Computed values

Ga4AsSb3 (space group P-43m) was studied in DFT-PBEsol, where its V/N equals 27.0 Å³ per atom. Ga₂InP₃ (space group Imm2) was studied in PET-OMat-S (machine-learned potential), where its V/N equals 22.6 Å³ per atom. Within PBE+U, Mg₂Mn₂Nb₂O₉ (space group P3̄c1) is found to have a V/N of 11.7 Å³ per atom. Within SevenNet-l3i5+D3(BJ) (machine-learned potential), Ga₃In₂N₅ (space group R3m) (under biaxial strain of -1% in the (0001) plane) is found to have a V/N of 13.0 Å³ per atom. Within DFT-r2SCAN, Mg₃Se₂SnTe₂ (space group Pmmm) is found to have a V/N of 25.3 Å³ per atom. HfPtS₄ (space group P2/m) was studied in rev-vdW-DF2, where its V/N equals 20.3 Å³ per atom. Within SevenNet-l3i5+D3(BJ) (machine-learned potential), trigonal tellurium (space group P3₁21) (under biaxial strain of +1.5% in the (0001) plane) is found to have a V/N of 32.6 Å³ per atom. Measurements on unstrained Te (P3221) find a volume of 33.77 Å³/atom (diffraction). Within PBE+D3(BJ), BP₂Sc (space group P3̄m1) is found to have a V/N of 13.8 Å³ per atom. magnesium orthosilicate (space group P3̄m1) (-1% uniaxial strain parallel to [0001]) was studied in DFT (LDA), where its V/N equals 10.1 Å³ per atom. In experiments on unstrained Mg2SiO4 (Pnma), the volume is 10.37 Å³/atom (diffraction). Within DFT-PBEsol, LaSi₂Ti (space group Pmn2₁) (under biaxial strain of +0.5% in the (001) plane) is found to have a V/N of 19.7 Å³ per atom. hexagonal molybdenum phosphide (under biaxial strain of -2% in the (101̄0) plane) was studied in PET-OMAD-S (machine-learned potential), where its V/N equals 13.8 Å³ per atom. When unstrained MoP (P-6m2) is measured, the volume is 14.35 Å³/atom (diffraction). Within DFT-PBE, argutite (germania) (+1% uniaxial strain parallel to [001]) is found to have a V/N of 9.9 Å³ per atom. Experimentally, unstrained GeO2 (P42/mnm) has a volume of 9.26 Å³/atom (diffraction). BIn₄P₃Sb₂ (space group R3m) was studied in vdW-DF2, where its V/N equals 30.3 Å³ per atom. Within DFT-PBEsol, chalcopyrite ZnGeAs2 (space group I-42d) is found to have a V/N of 22.4 Å³ per atom. In experiments on it, the volume is 22.40 Å³/atom (diffraction). MgPbSSe (space group R3m) (under 4 GPa) was studied in PET-MAD-S 1.6 (machine-learned potential), where its V/N equals 25.5 Å³ per atom. Within DFT-PBEsol, AlAsGaN (space group P3m1) (+2.4% uniaxial strain parallel to [112̄0]) is found to have a V/N of 16.2 Å³ per atom. Within PW91, FeNi₃ (space group Cmmm) is found to have a V/N of 11.1 Å³ per atom. Experiment gives FeNi3 (Pm-3m) a volume of 11.14 Å³/atom (diffraction). Within PET-MAD-S 1.6 (machine-learned potential), α-O₈P₂Sr₃ (space group R3̄m) is found to have a V/N of 12.8 Å³ per atom. As measured, it has a volume of 12.76 Å³/atom (diffraction). MgO₂Zn (space group R3̄m) (under biaxial strain of -1% in the (0001) plane) was studied in PBE+D3(BJ), where its V/N equals 9.5 Å³ per atom. Al₂BN₃ (space group Immm) was studied in SevenNet-l3i5 (machine-learned potential), where its V/N equals 7.4 Å³ per atom. Within DFT-PBEsol, LiMgSn (space group P6₃/mmc) is found to have a V/N of 21.5 Å³ per atom. MgZnTe2 (space group P-4m2) was studied in PET-MAD-S 1.6 (machine-learned potential), where its V/N equals 31.0 Å³ per atom. Within DFT (LDA), Mo₂NbS₈Ta (space group P6̄m2) (under 1 GPa) is found to have a V/N of 17.4 Å³ per atom. C₂TaTi (space group P4/mmm) was studied in DFT-PBE, where its V/N equals 10.8 Å³ per atom.